Computed values

HSE06 with spin-orbit coupling predicts that rhombohedral CsGeI3 (r2SCAN+rVV10 optimized structure) has a computed bandgap of 0.96 eV. Experimentally, CsGeI3 (R3m) has a band gap of 1.6 eV.
revPBE+D3 predicts that BaTe4O9 (space group C2/c, no. 15) has an enthalpy of formation of -1.33 eV/atom.
r2SCAN0 gives Hf2SnC MAX phase an a of 3.312 angstrom and a c of 14.469 angstrom. Experiment gives Hf2SnC (P63/mmc) a = 3.32, c = 14.388 Å.
r2SCAN0 predicts that LiSrBO3 (space group P21/c, no. 14) (single point on the r2SCAN geometry) has a computed bandgap of 7.33 eV. As measured, LiSrBO3 (P21/c) has an optical gap of 5.81 eV (powder, sol-gel phosphor host, Gd-doped samples studied, diffuse reflectance).
HSE06+D3 gives Ta5Ge3 (space group I4/mcm, no. 140) a V/N of 15.8 Å^3/atom.
HSE06+D3 gives SmCrO3 (space group Pnma, no. 62) (remark: 4f levels left out) a computed Eg^dir of 4.51 eV.
vdW-DF3-opt2 predicts that Mn3O4 (space group I41/amd, no. 141) has an enthalpy of formation of -1.76 eV/atom. When Mn3O4 (I41/amd) is measured, the formation enthalpy is -1387 kJ/mol (298 K).
HSEsol predicts that FeSi2 (space group Cmce, no. 64) has a computed Eg^dir of 1.75 eV. In the lab, it shows a smallest direct gap of 0.87 eV (β, 77 K, optical measurements).
r2SCAN+rVV10, harmonic predicts that ZrSnS3 (space group Pnma, no. 62) (remark: without LO-TO splitting) has a highest phonon wavenumber at q = 0 (without LO–TO splitting) of 337 cm⁻¹. Experimentally, it has a highest zone-centre phonon of 331.5 cm⁻¹ (single crystal, 5 K, Raman).
r2SCAN0 predicts that α-CuInSe2 has a T_Debye of 238 K. When CuInSe2 (I-42d) is measured, the Debye temperature is 222 K (limit T to 0 K).
AM05 gives perovskite CaSnO3 a V/N of 12.4 Å^3/atom. In experiments on CaSnO3 (Pnma), the volume is 12.42 Å³/atom (diffraction).
revPBE+D3 predicts that K2Mg(CO3)2 (space group R-3m, no. 166) has an a of 5.201 angstrom and a c of 17.401 angstrom. In experiments on K2Mg(CO3)2 (R-3m), a = 5.155, c = 17.31 Å (298 K, synchrotron powder XRD).
rev-vdW-DF2 predicts that Sr2SnS3F2 (space group Pnma, no. 62) has a V/N of 20.8 Å^3/atom. As measured, it has a volume of 20.79 Å³/atom (diffraction).
AM05 predicts that K2B4O7 (space group P-1, no. 2) has an a of 6.524 angstrom, a unit-cell parameter b of 9.742 angstrom, a c of 10.470 angstrom, a unit-cell parameter α of 89.21 deg, a unit-cell angle β of 77.42 deg and a γ of 78.93 deg.
RPBE predicts that Fe3P (space group I-4, no. 82) has a net magnetization of 1.50 μ_B/atom. In experiments on it, the saturation moment per atom is 1.38 μB.
BEEF-vdW predicts that LiClO4 (space group Pnma, no. 62) has an a of 8.811 angstrom, a unit-cell parameter b of 7.037 angstrom and a c of 4.954 angstrom. As measured, LiClO4 (Pnma) has a = 8.657, b = 6.913, c = 4.832 Å (diffraction, on the paper's own axes).
revPBE+D3 gives rock-salt CaTe (space group Fm-3m) an enthalpy of formation of -1.71 eV/atom. When CaTe (Fm-3m) is measured, the formation enthalpy is -263.6 kJ/mol (B1, 298.15 K).
PET-OMAD, harmonic, on a structure that the potential relaxed and DFT didn't gives chalcopyrite ZnSnP2 (space group I-42d, no. 122) (remark: without LO-TO splitting) a highest phonon wavenumber at q = 0 (without LO–TO splitting) of 346 cm⁻¹.
AM05 gives wurtzite AlN a bulk modulus B0 of 201 GPa. When AlN (P63mc) is measured, the bulk modulus is 208 GPa (wurtzite, powder, high-pressure XRD).
PBE+D3 predicts that α-Sn (space group Fd-3m) (remark: the same as without the splitting, since it has no polar mode) has a highest zone-center phonon frequency with LO-TO splitting of 180 cm⁻¹. As measured, it has a zone-centre LO phonon of 6 THz, or 200 cm⁻¹ (α (diamond type)).
PBEsol predicts that YAu2 (space group I4/mmm, no. 139) has an a of 3.682 angstrom and a c of 8.941 angstrom. When it is measured, a = 3.691, c = 8.959 Å (MoSi2 type).
LDA predicts that alpha-Na2B4O7 (space group P-1, no. 2) has a computed Eg^dir of 4.67 eV.
optB88-vdW, Reuss's bound, as under hydrostatic pressure gives dolomite (CaMg(CO3)2) a bulk modulus B0 of 92 GPa. In experiments on it, the bulk modulus is 94.9 GPa (dolomite, ordered, single crystal, ultrasonic).
vdW-DF3-opt2 predicts that Tl4CdI6 (space group P4/mnc) has an enthalpy of formation of -0.63 eV/atom.
MACE-MPA-0 (a learned potential that was trained on PBE), at its own relaxed structure and not DFT's gives NbCo3 (space group P63mc, no. 186) a V/N of 12.5 Å^3/atom.
revPBE+D3 gives tetragonal Na3PS4 (space group P-421c, no. 114) (remark: without LO-TO splitting) a highest phonon wavenumber at q = 0 (without LO–TO splitting) of 554 cm⁻¹. In the lab, it shows a highest zone-centre phonon of 570 cm⁻¹ (powder, 100 K, Raman).
HSE06 with spin-orbit coupling predicts that BiO(IO3) (space group Pca21) (on the r2SCAN+rVV10 structure) has a computed Eg^dir of 3.55 eV.
BLYP gives ZrS3 (space group P21/m, no. 11) (remark: it relaxed far from the starting structure) a V/N of 35.5 Å^3/atom.
PBEsol predicts that C15 ErPt2 has an a of 7.554 angstrom. Measurements on it find a = 7.575 Å (diffraction).
r²SCAN predicts that Sr2CuO2Br2 (space group I4/mmm) (remark: in its own antiferromagnetic order) has a net magnetization of 0.00 μ_B/atom.
r2SCAN+D3 gives AgVO2(IO3)2 (space group Pccn, no. 56) an a of 10.674 angstrom, a unit-cell parameter b of 17.351 angstrom and a c of 14.089 angstrom.
OFR2 gives Tl2TeBr6 (space group P4/mnc, no. 128) a computed Eg^dir of 2.24 eV. Measurements on it find an optical gap of 2.06 eV (optical).